First-principles data

lithium tetrathiophosphate (Li3PS4) (No. 42), Si-for-P substitution (Si_P), under -0.75% of biaxial strain in the (110) plane (on the ordered crystal's own axes), 1 in 4; r²SCAN (remark: doubtful: it includes the strain energy of another functional's geometry); ΔE_sub: 0.18 eV
beta-zirconium(II) iodide, two-dimensional (2D) nanosheet, 1 layer; HSE06@PBE; CBM depth below vacuum: 3.33 eV
ordered Hg0.2Zn0.8S (No. 160); GGA-PBEsol; direction-averaged hole mass m_h (harmonic mean): 0.433 m0
NiCo2Fe3 (No. 65), (100) face, 3.9 Å film; GGA-PBE; mean nearest-neighbor separation: 2.400 Å; film thickness measured between the outermost atomic centers: 2.043 Å; shortest interatomic distance: 2.388 Å
black arsenic, two-dimensional (2D) nanosheet, 1 layer; rev-vdW-DF2; valence band maximum below the vacuum level: 4.46 eV
Li2Ca (No. 141), Na-for-Ca substitution (Na_Ca), 1 in 8; PET-MAD-S 1.6 (machine-learned potential); ΔE_sub: 0.19 eV
Ga2FeMnF10 (No. 12); GGA-PBE; average distance d_avg from Ga to the 6 nearest atoms: 1.909 Å
α-germanium(II) selenide, two-dimensional (2D) nanosheet, 1 layer; LDA; calculated direct band gap: 1.065 eV [measured: GeSe (Pnma): smallest direct gap 1.52 eV (nanostructure, 4 layers, diffuse reflectance)]